Simulation summary

TiGeSi₄N₈ (I-4) / PBE (remark: doubtful) / electron effective mass 3.58 electron masses
Cd3BeS3Se (P3m1) / PET-MAD-S 1.6 (machine-learned potential) / volume 23.3 Å³ per atom
TaO₂F (P4₂/mmc), external pressure of 6 GPa / PBE / lattice constant a 3.935 Å / lattice constant c 7.702 Å / density 6.458 g/cm³ / mean distance to the nearest neighbour 1.947 Å / shortest distance from Ta to its first shell of neighbours 1.925 Å / longest distance from Ta to its first shell of neighbours 1.968 Å
La2RuAlO6 (P4/mmm), at 4 GPa / PBEsol / density of states within about 0.2 eV of the Fermi level 0.350 states/eV per atom
Ba₂PbTiO₆ (barium lead titanium oxide) (Pmm2), -2.4% axial strain in the [100] direction / r²SCAN / longest distance from Pb to its first shell of neighbours 2.212 Å / mean transverse strain 0.691 %
ordered CdS₀.₅Te₀.₅ (P3m1), (0001)-plane biaxial strain: +4.5% / B3LYP / computed smallest direct gap 1.358 eV
AlAs (aluminum arsenide), external pressure of 3 GPa / GW (G0W0@PBE) / computed band gap 2.01 eV; vs experiment: AlAs (F-43m) at ambient pressure: band gap 2.15 eV (300 K)
Pd₅TlAs (palladium thallium arsenide) (P4/mmm), +1% axial strain in the [100] direction / r²SCAN / volume 16.6 Å³ per atom
Co-Ni-Al compound CoNi₃Al₄ (Pm) / PBEsol / mean distance from the Al site to its first shell of neighbours 2.478 Å
IrMoO₅ (iridium molybdenum oxide) (Amm2) / PBEsol / formation energy -1.36 eV per atom
VTaNbC₃ (vanadium tantalum niobium carbide) (P3m1) / PET-OMat-S (machine-learned potential) / shear modulus (Hill average) 183.4 GPa / Young's modulus (Hill average) 454.4 GPa / elastic constant C11 522.6 GPa / elastic constant C12 168.8 GPa / elastic constant C13 182.1 GPa / elastic constant C33 495.8 GPa
ZnGaAlO4 (Imma), -0.5% biaxial strain in the (001) plane / PET-OMAD-S (machine-learned potential) / energy relative to the unstrained cell 0.393 meV/atom / mean in-plane stress, positive in tension -1.259 GPa
Ca₃NAs (Pm-3m) / MACE-MPA-0 (machine-learned potential) / volume 21.6 Å³ per atom; vs experiment: Ca3NAs (Pnma): volume 21.54 Å³/atom (diffraction)
La-Zn-Pt compound LaZn₂Pt₃ (Cmmm), -0.8% axial strain in the [010] direction / PBE / volume 18.6 Å³ per atom
SnSi₂C₃ (Cm) / PBEsol / volume 15.5 Å³ per atom
Ta2O5 (Pmmn) / r²SCAN+D3(BJ) / hole mass (harmonic mean over directions) 2.261 m_e
GaC (gallium carbide) (P6₃/mmc), at the lattice parameters of NbC / LAK / density of states within about 0.2 eV of the Fermi level 0.447 states/eV per atom / mean Fermi velocity 6.423 10⁵ m/s
Sb3GaSe4Te2, sheet, +3% biaxial strain in its plane / PBE / computed band gap 0.47 eV
GeSb2Te4 (I-4m2) / PBE / lattice constant a 6.116 Å / lattice constant c 12.12 Å / density 6.053 g/cm³ / mean distance to the nearest neighbour 3.027 Å; vs experiment: GeSb2Te4 (stable, layered, R-3m): density 6.467 g/cm³ (calculated from lattice parameters)
ordered Hg₀.₅Zn₀.₅Te (P3m1) / PBE / lowest optical phonon at the zone centre (negative if imaginary) 24.54 cm⁻¹
Hf₂ZrSiSe₈ (Cm) / MACE-MPA-0 (machine-learned potential) (remark: without LO-TO splitting) / highest zone-center phonon 278 cm⁻¹
AgInO2 (P3m1) / LDA / volume 15.4 Å³ per atom; vs experiment: AgInO2 (R-3m): volume 14.63 Å³/atom (diffraction)
HfSnZr2O6Te2 (Fmm2) / PBEsol / formation energy -2.31 eV per atom
InGa₂N₃ (indium gallium nitride) (I-4m2) / PBEsol / electron effective mass 0.08 electron masses